ordered Ba0.5Sr0.5Fe2O4 [P-31m] was studied in r²SCAN (remark: not the ground state), where its largest on-site spin moment equals 4.050 μB. Within PBEsol+SOC, intermetallic Y3CoZn2 [P4/mmm] (remark: doubtful) is found to have an average DOS within approximately ±0.2 eV of the Fermi level of 0.798 states/eV per atom. ordered In0.5Al0.5P0.5As0.5 [P3m1] was studied in GGA-PBEsol, where its mean atomic volume equals 24.1 Å^3/atom. intermetallic NiCo2CuSn4 [C2/m] was studied in r²SCAN, where its mean atomic volume equals 17.2 Å^3/atom. Within HSE, LiSeAsS [Cm] (biaxial ε∥ = -0.5%, (100) plane) is found to have a calculated band gap of 0.86 eV. Within HSE06+D3, C8H10N14O4 [P-1] is found to have a calculated direct band gap of 3.423 eV. the plutonium sulfide PuS [P6_3/mmc] (NiAs-type input structure) was studied in SOGGA, where its mean atomic volume equals 21.1 Å^3/atom. In experiments on PuS (Fm-3m), the volume is 21.27 Å³/atom (diffraction). the tungsten silicide W3Si2 [P4/mbm] (biaxial ε∥ = +2%, (001) plane) was studied in HISS+SOC, where its mean atomic volume equals 14.3 Å^3/atom.